Simulation summary

1. hexagonal B2NP [P-6m2, No. 187]: DFT-LDA calculated energy gap 0.28 eV
2. trigonal Ge2As2Te5 [P-3m1, No. 164], uniaxially strained by -1.5% along [11-20]: HSE06@PBE (remark: doubtful: the k-points may have missed a band edge, or a crossing of bands) calculated direct gap Eg,dir 0.564 eV
3. ZrSi7C8 [Pm]: DFT (PBEsol) shear sound speed (polycrystalline) 5.712 km s⁻¹, Debye temperature from elastic constants 849.5 K
4. WPt2S6, 2D sheet: GFN1-xTB (tight binding) D(E) averaged from about 0.2 eV below to about 0.2 eV above EF 0.871 states/eV per atom
5. rhombohedral Ge5SiN8 [R-3m, No. 166]: HSE06@PBE calculated energy gap 3.40 eV
6. cubic SrF2 [Fm-3m]: MS2 mean atomic volume 16.3 Å^3/atom [expt.: volume 16.26 Å³/atom (diffraction)]
7. monoclinic VPtTe4 [P2/m, No. 10]: DFT-LDA D(E) averaged from about 0.2 eV below to about 0.2 eV above EF 0.656 states/eV per atom, spin polarization ratio near the Fermi energy 47.85 %, largest local magnetic moment (spin contribution) 1.412 μB
8. tetragonal InAlPSb [P-4m2, No. 115]: PBEsol+D3(BJ) (remark: doubtful: the gap is so narrow that the bands may be inverted) hole effective mass (harmonic mean over directions) 0.116 m_0
9. Sb3B5N8 [P3m1], on the lattice of Al3B5N8: revTPSS calculated energy gap 0.00 eV
10. CuPt-ordered InGaSb2 [R3m], +1.5% biaxial strain in the (0001) plane, other dimensions held: DFT (r2SCAN) (remark: doubtful: the gap is so narrow that the bands may be crossed or inverted) calculated direct gap Eg,dir 0.021 eV [expt.: unstrained Ga0.5In0.5Sb (alloy, F-43m): band gap 0.43 eV]
11. monoclinic WMoS2Se2 [Cm, No. 8], uniaxially strained by +3.6% along [001]: rVV10 calculated direct gap Eg,dir 1.338 eV [expt.: WMoS2Se2 (alloy, P63/mmc): optical gap 1.74 eV (nanostructure, UV-Vis absorbance)]
12. monoclinic MgZnSi2N4 [Pc, No. 7], uniaxially strained by +1.2% along [010]: hybrid DFT (HSE06) calculated direct gap Eg,dir 5.437 eV
13. B2 ZrRu [Pm-3m, No. 221], ε_biax = +2.4% in the (001) plane, all other strains zero: DFT (r2SCAN) lowest optical-branch frequency at the BZ center (negative for an imaginary mode) 166.0 cm-1
14. trigonal ScGe2SbTe5 [P3m1, No. 156], +0.5% equibiaxial strain in (0001): rev-vdW-DF2 mean atomic volume 29.3 Å^3/atom
15. In4PAs2Sb [Pm]: DFT (PBE) ΔHf -0.19 eV per atom
16. cubic Fe6AlSbN2 [Fm-3m, No. 225]: DFT (PBE) calculated energy gap 0.00 eV
17. rhombohedral W4Nb [R-3m, No. 166]: LAK D(E) averaged from about 0.2 eV below to about 0.2 eV above EF 0.351 states/eV per atom
18. trigonal PbZn3S4 [P3m1, No. 156]: DFT (PBEsol) (remark: doubtful) mean high-frequency relative permittivity 7.146, direction-averaged n(0) 2.673
19. tetrataenite (FeNi), +1% equibiaxial strain in (001): rSCAN calculated energy gap 0.00 eV
20. trigonal NbMoSe2S2 [P3m1, No. 156], uniaxially strained by -1% along [1-100]: PBE+D3(BJ) calculated energy gap 0.00 eV
21. tetragonal SrPbTi2O6 [P4mm, No. 99], P4mm chemical order, 67% hetero-pairs: DFT (PBEsol) ρ_calc 6.679 g/cm³, mean nearest-neighbor separation 2.032 Å
22. orthorhombic yttrium niobate (YNbO4) [Cmmm, No. 65], under 12 GPa: HSE06@PBE calculated direct gap Eg,dir 4.586 eV [expt.: YNbO4 (monoclinic fergusonite, C2/c) at ambient pressure: band gap 4.55 eV (powder, UV-vis diffuse reflectance)]
23. BaGe [P63/mmc], started as wurtzite: PET-OMAD-S (machine-learned potential) ΔHf 0.21 eV per atom
24. rhombohedral HgZnSSe [R3m, No. 160], under 4 GPa: DFT (PBE) mean atomic volume 23.5 Å^3/atom